Computed values

formula	symmetry	case	experiment	functional	remark	result
chalcopyrite ZnSnAs2	I-42d	Ni substituting for Zn, 1 in 8	-	DFT-PBEsol	-	substitution energy 0.66 eV
(0001)-oriented Ni3Fe surface	P6_3/mmc, #194	8.0-Å-thick slab	-	SCAN+rVV10	-	magnetic moment 1.32 μB per atom
Cr2AlInSe6	Cm, #8	-	-	r2SCAN+rVV10	-	electron effective mass 0.78 electron masses
ReSSe	I-4m2, #119	S_{Se}×, supercell of 24 atoms	undoped ReSSe (alloy, P-1): optical gap = 1.39 eV (exciton peak in optical absorption)	HSEsol	-	calculated widest gap near the Fermi level 0.986 eV; calculated gap between filled and empty levels 0.986 eV
ZrNH	F-43m	(110) surface, 7.0 Å film	-	hybrid DFT (HSE06)	-	calculated band gap 2.55 eV
In2SeS	P-3m1, #164	-	-	r2SCAN+D3(BJ)	-	lattice constant a 3.947 Å; lattice constant c 16.61 Å
SrLaPSe	R3m, #160	Se_{P}×, relative to the pure elements, supercell of 28 atoms	-	MS0	doubtful: it includes the strain energy of another functional's geometry	formation energy -1.18 eV
Li2InAlSe4	I-42m	neutral Al-on-In antisite, 40-atom cell	-	hybrid DFT (HSE06)	-	calculated widest gap near the Fermi level 2.597 eV; calculated gap between filled and empty levels 2.597 eV
VSe2	-	sheet	-	PBEsol+SOC	-	calculated gap between filled and empty levels 0.121 eV
MgCu4Sn	F-43m, #216	Zn_{Sn}, on 1 of 4 sublattice sites	-	PET-OMat-S (machine-learned potential)	-	substitution energy 0.32 eV
(1 0 0)-oriented ScTe4 surface	P4/mcc, #124	12.6-Å-thick slab	-	HISS+SOC	-	electron affinity 4.68 eV
V3Cr2Ru	P4/mmm, #123	-	-	r2SCAN+rVV10	-	formation energy -0.17 eV per atom